Compound	Symmetry	System	Method	Remark	Result	experimental value
delafossite PdRhO2	-	-3% uniaxial strain along [11-20]	DFT (PBEsol)	without LO-TO splitting	highest optical phonon frequency at Γ 671 1/cm	unstrained PdRhO2 (delafossite, R-3m): highest zone-centre phonon = 664 cm⁻¹ (A1g, highest of Raman-active modes only, Raman scattering)
NiRh2ScB	P4/mmm	+3% biaxial strain in the (110) plane	MACE-MPA-0 (machine-learned potential)	-	lowest q = 0 optical phonon frequency ν_opt (minus sign if imaginary) 55.19 1/cm	-
BSi2As	I-42d	+1.5% biaxial strain in the (001) plane	MACE-MPA-0 (machine-learned potential)	-	volume per atom 16.4 Å3/atom	-
PbTiZrN2	Cmcm	-	SevenNet-l3i5 (machine-learned potential)	doubtful: it relaxed to a cell whose proportions differ from the given one's by over 8%; without LO-TO splitting	highest optical phonon frequency at Γ 671 1/cm	-
LuSeCl	F-43m	-	DFT (PBEsol)	-	C44 4.65 GPa; median ħω of optical transitions 5.669 eV; ν (Hill average) 0.380	-
Bi2S3	R-3c	-	DFT (PBEsol)	-	C33 63.81 GPa; C44 16.95 GPa; ν (Hill average) 0.405; longitudinal acoustic velocity (polycrystalline average) 3.322 km/s; transverse wave speed c_T in a polycrystalline solid 1.326 km/s; Debye temperature (elastic) 148.8 K	Bi2S3 (Pnma): longitudinal speed of sound = 2.864 km/s, transverse speed of sound = 1.6 km/s
CoMnSi4	P4/mmm	-	MACE-MPA-0 (machine-learned potential)	-	lowest q = 0 optical phonon frequency ν_opt (minus sign if imaginary) 101.7 1/cm	-
GaFe7	I4/mmm	+3% biaxial strain in the (110) plane	DFT (r2SCAN)	-	strain along the (110) plane normal -3.795 %	-
Pt4Nb	I4/m	-	HISS	-	incompressibility 283 GPa	-
CaHg2Zn2Se5	I-4m2	-	DFT (PBEsol)	-	volume per atom 27.1 Å3/atom	-
BiSn2Sr	P4/mmm	-	LAK	doubtful	Fermi velocity averaged over the Fermi surface 6.737 10⁵ m/s	-
Y2S2BrI	Pmm2	on the lattice of Sc2S2BrI	r2SCAN+D3(BJ)	-	mean NN distance 2.673 Å; average nearest-neighbor distance at the 6-coordinate Y site 2.711 Å	-
ordered Cd0.5Zn0.5S	P-4m2	at 0.5 GPa	rVV10+U	-	calculated direct band gap 1.289 eV	-
ordered Ba0.25Sr0.75O	Pm-3m	+2% biaxial strain in the (001) plane	DFT (r2SCAN)	-	lowest q = 0 optical phonon frequency ν_opt (minus sign if imaginary) 59.96 1/cm	-
MgCd2Zn3Te6	P3m1	-	PBEsol+D3(BJ)	-	directional harmonic mean hole mass ⟨1/m_h*⟩⁻¹ 0.279 mₑ	-
Zr2Hf2Se3S2Te3	Pm	-	optPBE-vdW	-	E_form -1.27 eV atom⁻¹	-
CdPb4S3Se2	I4mm	+2.25% biaxial strain in the (110) plane	MACE-MPA-0 (machine-learned potential)	without LO-TO splitting	highest optical phonon frequency at Γ 218 1/cm	-
PbRb2As2	Ibam	-	optB88-vdW	-	directional harmonic mean hole mass ⟨1/m_h*⟩⁻¹ 1.097 mₑ; maximum phonon frequency at Γ (simulation cell) 176.2 1/cm	-
Al4InSbAs4	Imm2	+1.5% biaxial strain in the (001) plane, other dimensions held	r2SCAN+D3(BJ)-ATM	doubtful	average ε_∞ 9.559; zero-frequency electronic refractive index (directional average) 3.092	-
MoCo	Pm-3m	-	HLE17	not the ground state	mean density of states in a window of roughly ±0.2 eV centred on E_F 0.801 states/eV per atom; spin polarization near the Fermi level 24.60 %; maximum site-projected spin moment 1.659 μ_B	-
ZrS3 (zirconium trisulfide)	P2_1/m	+1.5% uniaxial strain along [010]	PET-OMat-S+D3(BJ) (machine-learned potential)	-	lowest q = 0 optical phonon frequency ν_opt (minus sign if imaginary) 74.57 1/cm	-
CuRb3I2	Immm	-	DFT (PBEsol)	-	calculated band gap 2.33 eV	-
AgGa2AsTe2	I-4m2	-	PET-MAD-S 1.6 (machine-learned potential)	-	Voigt–Reuss–Hill shear modulus 21.93 GPa; Young's modulus E in the Hill approximation 57.42 GPa; C11 85.82 GPa; C12 21.72 GPa; C13 39.65 GPa; C33 79.01 GPa	-
RbKCa2Sb2	P4mm	-	DD-RSH-CAM	-	calculated band gap 2.34 eV	-